Simulation summary

Formula & Symmetry & Theory & Remark & Result & measured \\
\hline
Tb2Ni2PbSb(001) slab & P-4m2 & RPBE & - & RPBE dissociative adsorption energy of CH4 (adjacent fragments) 0.85 eV & - \\
GaSb with 10^18.82 zinc dopant atoms per cubic centimetre, synthesized at 500 °C with the anion share set to 0.7 & - & VASP (PBEsol with hybrid band edges) & in holes, at the solubility limit & log10 doping limit (cm⁻³) 20.20 & - \\
Ti3B2C2 & R-3m & PBEsol & - & volume 9.3 Å³/atom & - \\
Sr2MgH6 & P-3 & r2SCAN & - & density 3.10 g/cm3; cohesive energy of the solid 2.69 eV atom⁻¹ & - \\
Ba2Rh(311) slab & Fm-3m & r²SCAN+rVV10 & - & surface energy per unit area 0.59 J/m2 & - \\
BaGa2SiTe6 & C2/c & r²SCAN+rVV10 & - & density 5.09 g/cm3; E_compound − E_competing phases 45 meV per atom; cohesive energy of the solid 3.44 eV atom⁻¹ & - \\
lithium hafnate & C2/c & r2SCAN & - & magnetization M 0.00 μB per atom & - \\
Cs2KPd2 & R-3 & r2SCAN & - & volume 40.0 Å³/atom & - \\
HF with trifluoroacetic acid, 160 °C, 3000 Pa & - & B3LYP-D3(BJ) & the pressure is the additive's, beside 1,000 Pa of HF & transition state energy on oxide with the additive 0.26 eV & - \\
potassium trichloride & C2/m & r²SCAN+rVV10 & - & calculated band-gap energy 2.62 eV & - \\
KY2CuTe4 & R3m & r²SCAN+rVV10 & - & density 5.18 g/cm3; E_compound − E_competing phases 35 meV per atom; cohesive energy of the solid 4.31 eV atom⁻¹ & - \\
La2P & Fm-3m & r²SCAN+rVV10 & - & formation energy -1.09 eV atom⁻¹ & - \\
Hf2Tl(001) slab & P4/nmm & r²SCAN+rVV10 & - & work function 4.83 eV & - \\
SrB2S4 & R-3 & r2SCAN & - & volume 22.6 Å³/atom & volume = 21.93 Å³/atom (diffraction) \\
Si: silicon with 1 C, 1 O and 2 Si added, structure 34a6ec & - & our DFT code (PBEsol) & - & net change in energy since the start 0.28 eV & - \\
LuPdPb & F-43m & r²SCAN+rVV10 & - & formation energy -0.72 eV atom⁻¹ & - \\